BaGdAuSe3 (Cmcm): calculated and measured properties

Volume: calculated: DFT (r2SCAN) 27.26 Å³/atom; PBE+U 27.65 Å³/atom; DFT (PBE) 27.6 Å³/atom; r2SCAN+rVV10 26.68 Å³/atom | expt.: 26.25 Å³/atom (diffraction)